Simulation summary

At the r2SCAN+D3(BJ) level, a neutral In vacancy in delafossite AgInO2 (R-3m) (28-atom cell) (remark: doubtful: the moment doesn't fit the electron count, so bands are partly filled on this k-mesh) shows a calculated maximum bandgap in the neighbourhood of the Fermi energy of 1.130 eV and a calculated HOMO-LUMO energy gap ΔE_HL of 0.000 eV. In experiments on undoped AgInO2 (3-layer polytype, R-3m), the band gap is 2.05 eV (powder, diffuse reflectance). According to GGA-PBE, a Ga3B2As4Sb(11-20) slab (R3m) (3.9 Å film) has a valence band maximum below the vacuum level of 5.3 eV. According to GGA-PBEsol, a neutral V_Ga center in a sheet of InGaSe2 (48-atom cell, from the pure elements) has a defect formation energy of 2.4 eV. According to GGA-PBEsol, a TiCu(11-20) slab (P-6m2) (4.1 Å film) (remark: doubtful: it includes the strain energy of another functional's geometry) has a surface energy γ of 1.8 J/m^2. At the GGA-PBEsol level, TiNbCN (P-6m2) shows a near-Fermi-level density of states (DOS, window half-width ≈ 0.4 eV) of 0.476 states/eV per atom. According to SevenNet-l3i5 (machine-learned potential), GeSiO4 (I41/amd) has an atomic volume of 9 A^3/atom. According to SevenNet-0+D3(BJ) (machine-learned potential), a neutral Cd interstitial in Cd3S2Se (P3m1) (36-atom cell, from the pure elements) has a defect formation energy of 1.1 eV. According to LDA, a Ga6AsP2Sb3(10-10) slab (P31m) (18.7 Å film) has a CBM depth below vacuum of 4.5 eV. According to HSE06, ScGeBiTe4 (R3m) has a calculated electronic band gap of 1.1 eV. At the GGA-PBE level, a GaAlP2(11-20) slab (R3m) (3.9 Å film) (remark: doubtful: it includes the strain energy of another functional's geometry) shows a surface energy γ of 0.7 J/m^2. According to PBE0@PBE, a beta-GaAlO3(100) slab (11.8 Å film) has a calculated min. direct gap of 5.485 eV. In experiments on GaAlO3 (alloy, R-3c), the band gap is 6.45 eV (film, XPS energy-loss onset). At the LDA level, a RuAg2(111) slab (Fm-3m) (7.2 Å film) shows a net magnetization of 0.6 Bohr magnetons per atom. At the r²SCAN level, a La_Ba center in EuGe2-type BaSi2 (1 in 9) (remark: doubtful: it includes the strain energy of another functional's geometry) shows a ΔE_sub of -0.4 eV. At the RPBE level, a CoCu2(110) slab (I4/mmm) (8.7 Å film) shows a near-Fermi-level density of states (DOS, window half-width ≈ 0.2 eV) of 0.802 states/eV per atom, a spin polarisation of the electronic states near the Fermi level of -67.97 % and a largest on-site spin moment of 1.785 Bohr magnetons. At the PET-MAD-S 1.6 (machine-learned potential) level, WMoC (I-4m2) shows an atomic volume of 12 A^3/atom. At the LDA level, a scheelite HfGeO4(001) slab (10.6 Å film) shows a CBM depth below vacuum of 4.3 eV. At the GGA-PBEsol level, a (100)-oriented film of TiSi2 (about 7 Å thick) shows an E_vac − E_F of 4.0 eV. At the PBE+D4 level, a neutral V_Cl center in Ca2AsCl (P3m1) (under +1.5% of biaxial strain in the (0001) plane (on the ordered crystal's own axes), 36-atom cell) (remark: doubtful) shows a net spin magnetisation per cell of 0.018 Bohr magnetons and a largest on-site spin moment of 0.007 Bohr magnetons. At the PBE+D3(BJ) level, SiGeS2Se2 (P21/m) shows an average bond length from Si to its 6 closest atoms of 2.395 Å. According to GGA-PBE, Zr substituting for Y in C15 YFe2 (Fd-3m) (1 in 8) has a ΔE_sub of -0.6 eV. At the GLLB-SC level, wurtzite ZnSe (P63mc) shows a calculated min. direct gap of 2.136 eV. Experimentally, ZnSe (P63mc) has a band gap of 2.8 eV (wurtzite). According to PET-OMat-S (machine-learned potential), InGa2Al2Sb5 (R3m) has a compression modulus of 43 GPa. At the rev-vdW-DF2 level, a two-dimensional structure of SiH (P-3m1) (5 layers) shows a cleaving energy of 0.2 J/m^2. At the r²SCAN level, a two-dimensional structure of HfVTe4 (P2/m) (1 layer) shows a calculated electronic band gap of 0.0 eV. At the PET-OMat-S+D3(BJ) (machine-learned potential) level, Mo2Se3Te (Cm) (remark: without LO-TO splitting) shows a highest-frequency Γ mode without LO–TO splitting of 336 1/cm. At the GGA-PBEsol level, TiO2-II (Pbcn) shows an ω_max(Γ) of the simulation cell of 803.9 1/cm. At the GGA-PBEsol level, a neutral V_N center (next to 6 Ti) in ZrTi2N3 (P-3m1) (24-atom cell, from the pure elements) (remark: doubtful: it includes the strain energy of another functional's geometry) shows a defect formation energy of 3.5 eV. At the GGA-PBE level, BaSrHfZrO6 (I-4) shows a mass density of 6.769 g cm⁻³, a ⟨d_NN⟩ of 2.222 Å, an a of 5.870 Å, a unit cell dimension c of 8.411 Å, an average bond length from Hf to its 6 closest atoms of 2.094 Å and an average bond length from Zr to its 6 closest atoms of 2.114 Å. At the GGA-PBE level, a Ga_As center in Pd5InAs (P4/mmm) (1 in 4) shows an a of 4.055 Å, a unit cell dimension c of 7.071 Å, a ⟨d⟩ from the doped site to its 8 NNs of 2.538 Å and a per-atom volume change ΔV/V_0 of -0.001 %. According to HSE06@PBE, a two-dimensional structure of SnPbO2 (P4/nmm) (3 layers) has a calculated min. direct gap of 2.387 eV. At the RPBE+D3 level, an In2PSb(11-20) slab (R-3m) (7.9 Å film) shows an E_vac − E_F of 4.3 eV. According to r2SCAN+rVV10, tetragonal LaVO4 has a calculated electronic band gap of 3.4 eV. Experiment gives LaVO4 (P21/c) an optical gap of 3.4 eV (roughly, from a Tauc plot that assumes an indirect gap, at room temperature, by diffuse reflectance, on a polycrystal).